According to GFN1-xTB (tight binding), W2Mo2S7Se in Pm (remark: doubtful: it relaxed to a cell whose proportions differ from the given one's by over 8%; without LO-TO splitting) has an ω_max(Γ) of 430 cm-1.
At the r²SCAN level, ZrN in P63/mmc (+1% uniaxial strain along [0001], other dimensions held) (remark: without LO-TO splitting) shows an ω_max(Γ) of 452 cm-1.
At the PBE+D3(BJ) level, PbZnSeTe in Pmm2 (on the lattice of CdZnSeTe) (remark: without LO-TO splitting) shows an ω_max(Γ) of 176 cm-1.
Experimentally, Zn3P2 (P42/nmc) has a highest zone-centre phonon of 363 cm⁻¹ (single crystal, 295 K, polarised Raman scattering). According to GGA-PBE, tetragonal Zn3P2 (remark: without LO-TO splitting) has an ω_max(Γ) of 342 cm-1.
In the lab, SnS2 (P-3m1) shows a highest zone-centre phonon of 339 cm⁻¹ (single crystal, room-temperature far-infrared reflectivity). According to GGA-PBEsol, tetragonal SnS2 in P42/mnm, no. 136 (remark: without LO-TO splitting) has an ω_max(Γ) of 359 cm-1.
According to GGA-PBEsol, rhombohedral FeBi2ScO6 in R3, no. 146 (ε = +1.5% along [0001], all other strain components zero) (remark: not the ground state; without LO-TO splitting) has an ω_max(Γ) of 626 cm-1.
According to PET-OMat-S (machine-learned potential), rhombohedral Cd2PCl in R3m, no. 160 (remark: without LO-TO splitting) has an ω_max(Γ) of 290 cm-1.
Experiment gives Si0.5Ge0.5 (diamond-type random alloy, Fd-3m) a highest zone-centre phonon of 490 cm⁻¹ (film, 300 K, Raman scattering). According to SevenNet-l3i5 (machine-learned potential), SiGe in Pmma (remark: without LO-TO splitting) has an ω_max(Γ) of 456 cm-1.